crystal & symmetry & case & theory & remark & result & experiment \\
\hline
4H-GaAs & - & - & DFT (r2SCAN) & - & electronic permittivity by r2SCAN 11.33 & GaAs (F-43m): electronic permittivity 10.9 (used at 9-11 um) \\
monoclinic Hf$_{3}$MnSe$_{7}$ & C2/m, #12 & - & r2SCAN+rVV10 & - & magnetic moment 0.00 μB per atom & - \\
trigonal Hf$_{6}$Sc$_{5}$N$_{12}$ (0001) & P$\bar{3}$m1, #164 & - & PET-MAD, on structures that it relaxed and DFT didn't & on (0001), with the saddle 0.26 eV below the gas & barrier to splitting gaseous H2O by a learned potential, which relaxed the structures 0.00 eV & - \\
orthorhombic Ta$_{4}$BTe$_{8}$ & Pbam, #55 & - & DFT (r2SCAN) & - & volume 27.7 Å³ per atom & volume 25.30 Å³/atom (diffraction) \\
monoclinic Sb$_{3}$Te$_{2}$S$_{2}$ (10$\bar{1}$) & C2/m, #12 & - & r2SCAN+rVV10 & - & work function 4.29 eV & - \\
MnIn11W12O48 & Cmmm & - & r2SCAN+U & the magnetic order is undecided & magnetic moment 0.22 μB per atom & - \\
CdAlBS4 & I-4 & (101) surface & r2SCAN+rVV10 & may be polar & surface energy 0.58 J/m² & - \\
trigonal Nb$_{9}$PdS$_{16}$ & P$\bar{3}$m1, #164 & - & DFT (r2SCAN) & - & density 4.98 g/cm³; energy above competing phases -3 meV/atom; cohesive energy 5.45 eV/atom; states at Fermi level 0.44 per eV per atom & - \\
triclinic UV$_{2}$O$_{10}$Se & P$\bar{1}$, #2 & - & r2SCAN+rVV10 & - & shear modulus 23 GPa; Young's modulus 58 GPa & - \\
tetragonal Ti$_{3}$Bi$_{4}$O$_{12}$ & - & - & hybrid DFT (HSE06) & - & calculated band gap 2.84 eV & Ti3Bi4O12 (phase not stated): band gap 3.1 eV \\
rhombohedral Al$_{10}$Zn$_{6}$B & R3m, #160 & - & DFT (r2SCAN) & - & density 4.37 g/cm³; energy above competing phases 93 meV/atom; cohesive energy 2.91 eV/atom; states at Fermi level 0.28 per eV per atom & - \\
Fe8Sb2O15 & R32 & - & r2SCAN+U & - & volume 12.5 Å³ per atom & - \\
Mg2S2Cl3 & P-1 & - & DFT (r2SCAN) & - & density 2.03 g/cm³; energy above competing phases 78 meV/atom; cohesive energy 3.44 eV/atom & - \\
monoclinic V$_{3}$O$_{7}$ & P2$_{1}$/c, #14 & - & r2SCAN+D4 & the magnetic order is undecided & largest atomic moment 0.52 μB; magnetisation 0.08 T; lead of parallel spins over the best other order 0.0 meV per magnetic atom & - \\
cubic Au$_{2}$TmEr & Fm$\bar{3}$m, #225 & - & DFT (r2SCAN) & - & shear modulus 38 GPa; Young's modulus 101 GPa & - \\
monoclinic Al$_{5}$LiO$_{2}$N$_{4}$ & P2/m, #10 & - & DFT (r2SCAN) & - & volume 10.3 Å³ per atom & - \\
tetragonal MnLi$_{31}$O$_{8}$SCl$_{15}$ & P4mm, #99 & - & PBE0 & the magnetic order is undecided & magnetic moment 0.09 μB per atom & - \\
orthorhombic SnSbO$_{4}$ & Cmmm, #65 & - & r2SCAN+rVV10 & - & shear modulus 79 GPa; Young's modulus 208 GPa & - \\
tetragonal GaCuI$_{4}$ & I$\bar{4}$, #82 & - & the study of doping limits (r2SCAN, against HSE06's band edges) & - & p-type doping limit above the valence-band top -0.10 eV; n-type doping limit below the conduction-band bottom 1.45 eV & - \\
tetragonal ZnMg$_{2}$O$_{3}$ & I4/mmm, #139 & - & DFT (r2SCAN) & or more & hole mass in the heaviest direction 50 mₑ & - \\
monoclinic Os$_{2}$Rb$_{2}$O$_{9}$ & C2/m, #12 & - & hybrid DFT (HSE06) & - & calculated least direct gap 2.56 eV & - \\
Zn3Ga2Sn2SiN8 & Pc & (010) surface & DFT (r2SCAN) & - & ionization energy 5.52 eV & - \\
orthorhombic GaNbGe & Cmcm, #63 & - & BEEF-vdW & - & density 7.79 g/cm³; energy above competing phases 23 meV/atom; states at Fermi level 0.29 per eV per atom & - \\
tetragonal ZnLi$_{2}$GeSe$_{4}$ & I$\bar{4}$, #82 & start: r²SCAN & G0W0 from r2SCAN & - & least direct gap by G0W0 from r2SCAN 3.50 eV; excess of the least direct gap over the band gap by G0W0 from r2SCAN 0.04 eV & ZnLi2GeSe4 (Pc): band gap 2.5 eV (powder, diffuse reflectance) \\
orthorhombic Sn$_{4}$Cu$_{4}$Pr$_{3}$ (114) & Immm, #71 & - & DFT (r2SCAN) & - & surface energy 1.04 J/m² & - \\
tetragonal ZrMnN & P4/nmm, #129 & - & DFT (r2SCAN) & - & magnetic moment 0.00 μB per atom & - \\
CeGe7O16 & P1 & (101) surface & DFT (r2SCAN) & perhaps lowered by a distortion & surface energy 1.06 J/m² & - \\
tetragonal Al$_{3}$IrOs (001) & I4mm, #107 & sites: 2 & the study of adsorption in the RPA (on RPBE's orbitals and structures) & - & energy of CO on one atom less that at its best other site, in the RPA 1.02 eV & - \\
triclinic Tl$_{4}$SiCS$_{6}$ & P$\bar{1}$, #2 & - & r2SCAN+rVV10 & - & calculated least direct gap 1.80 eV & - \\
orthorhombic PtRe$_{5}$B & Cmcm, #63 & - & DFT (r2SCAN) & - & volume 13.4 Å³ per atom & - \\
rhombohedral AuSr$_{2}$O$_{2}$Cl (0001) & R$\bar{3}$m, #166 & - & DFT (r2SCAN) & - & surface energy 0.54 J/m² & - \\
Ca₃CoHfO₆ & C2/c & - & r2SCAN+U+rVV10 & - & density 5.37 g/cm³; energy above competing phases 116 meV/atom & - \\